Simulation summary

Crystal; Space group; Case; Method; Remark; Result; experimental value
C5H4N2O3S2; P-1; at 4 GPa; HISS; -; "theoretical Eg^dir 3.468 eV; reciprocal of the direction-averaged inverse hole effective mass 1.399 m_e"; -
Sb2Ir2O7; Fd-3m; -; GGA-PBEsol; -; formation energy from the elements -1.1 eV/atom; -
manganese zinc boride (MnZnB); Cmmm; -; r2SCAN+rVV10; -; formation energy from the elements -0.1 eV/atom; -
C2Cl4N3P; Cmcm; -; HSE06+D3(BJ); -; lowest optical-branch frequency at the BZ center (negative for an imaginary mode) 34.69 cm⁻¹; -
hafnium indium nitride (Hf2InN); R-3m; -1% strain applied along the [11-20] axis; r²SCAN; doubtful; mean carrier speed at the Fermi energy 4.925 10⁵ m/s; -
hexagonal tungsten disilicide; -; -; GGA-PBEsol; -; theoretical VBM–CBM gap 0.0 eV; WSi2 (hexagonal, P6222): band gap 0.4 eV (film, resistivity vs temperature)
FeMnAl2; P4/mmm; -; r²SCAN; doubtful: it relaxed to a cell whose proportions differ from the given one's by over 8%; formation energy from the elements -0.2 eV/atom; -
Ni2Ag6In; Immm; -; SOGGA; -; density of states N(E) averaged over approximately EF ± 0.2 eV 0.399 states/eV per atom; -
intermetallic Ti2TaMoRh2; P4mm; -; HSE; without LO-TO splitting; top zone-centre optical mode 275 cm⁻¹; -
Sr2CuGaO3S; P4/nmm; +1.8% shear deformation between [001] and [110]; SevenNet-l3i5 (machine-learned potential); -; "ΔE vs. the undeformed cell 0.724 meV/atom; stress in shear 0.854 GPa"; -
tetragonal CsAuBr3 perovskite; I4/mmm; -1.6% biaxial strain in the (001) plane; GGA-PBEsol; -; theoretical VBM–CBM gap 0.2 eV; unstrained CsAuBr3 (I4/mmm): band gap 1.6 eV (optical measurement)
RhCoCdAl; F-43m; -; r²SCAN; doubtful: the cells may be in different spin or electronic states, so their differences needn't come from the stated change; B0 176 GPa; -
SnGe2C4Si; Aem2; -; PET-OMAD-S (machine-learned potential); -; average volume per atom 12 A^3/atom; -
cesium mercury bromide (CsHgBr3); Pm-3m; -; optB88-vdW; -; density of states N(E) averaged over approximately EF ± 0.2 eV 0.170 states/eV per atom; -
intermetallic NbRh3; P6_3/mmc; -; BEEF-vdW; -; formation energy from the elements -0.5 eV/atom; -
cesium zinc silicide (Cs2ZnSi); Cmcm; ε_biax = -1% in the (001) plane; r²SCAN; -; average volume per atom 38 A^3/atom; -
manganese aluminum boride (Mn3AlB4); Pmmm; ε_biax = -1% in the (001) plane; GGA-PBEsol; -; theoretical VBM–CBM gap 0.0 eV; -
Ta3Ti5; R32; -; PBEsol+DMFT; -; "largest paramagnetic-state d-shell local moment at long times 0.193 μB; largest instantaneous d-electron local moment 1.648 μB; quasiparticle mass enhancement 1/Z 1.138"; -
intermetallic Be5Fe; F-43m; -; HSE; -; "density of states N(E) averaged over approximately EF ± 0.2 eV 0.185 states/eV per atom; spin polarization ratio near the Fermi energy -50.86 %; largest local spin magnetic moment μ_spin 2.487 μB"; -
C2H10BN; P21/c; at 3 GPa; PBEsol+D3(BJ); doubtful; reciprocal of the direction-averaged inverse hole effective mass 2.720 m_e; -
potassium silver oxide (KAgO2); Pmmm; -3% biaxial strain parallel to (001), zero out-of-plane strain; GGA-PBEsol; -; "ΔE vs. the undeformed cell 14.65 meV/atom; mean in-plane stress σ∥ (positive = tensile) -5.036 GPa"; -
Ge2BiSc3Te8; Pm; +1.5% strain applied along the [010] axis; r2SCAN+rVV10; -; theoretical VBM–CBM gap 0.0 eV; -
Te2O2SeS; Pm; ε_biax = +2% in the (001) plane; HSE06+D3; -; average volume per atom 21 A^3/atom; -
BiCuHf2N4; Cmcm; -; HSE; -; theoretical Eg^dir 1.345 eV; -